First-principles data

Task: estimate the PBEsol result for cubic In4P3N (#215).
Answer: bulk modulus K 77 GPa

Task: estimate the PBE result for tetragonal ordered Hf0.25Ti0.75C (#123) (remark: doubtful: it includes the strain energy of another functional's geometry).
Answer: formation energy -0.90 eV per atom

Task: estimate the PBE+D3 result for rhombohedral AlBNP (#160).
Answer: calculated minimum direct band gap 1.662 eV

Task: estimate the r2SCAN result for trigonal TaTiMo (#156).
Answer: bulk modulus K 188 GPa

Task: estimate the PBE result for tetragonal PbTiO3 (#99) (pressurized to 10 GPa).
Answer: hole effective mass (harmonic mean over directions) 0.441 m0

Task: estimate the PET-MAD-S 1.6 (machine-learned potential) result for cubic LiF (#225) (pressurized to 6 GPa).
Answer: mean phonon thermal conductivity κph at a temperature of 300 K 26.52 W/m·K and κl,avg (300 K, no isotope scattering) 26.85 W/m·K
When LiF (Fm-3m) at ambient pressure is measured, the thermal conductivity is 14.2 W/(m K) (295 K, experimental value quoted from Sirdeshmukh's Alkali Halides handbook).

Task: estimate the PBE result for trigonal ordered ZnS0.5Te0.5 (#156) ((0001) in-plane biaxial strain of +2%).
Answer: volume 25.3 Å³ per atom

Q: What does PBEsol give for ZrTa3C4 (Pmmm)?
A: The calculated VBM–CBM gap is 0.00 eV.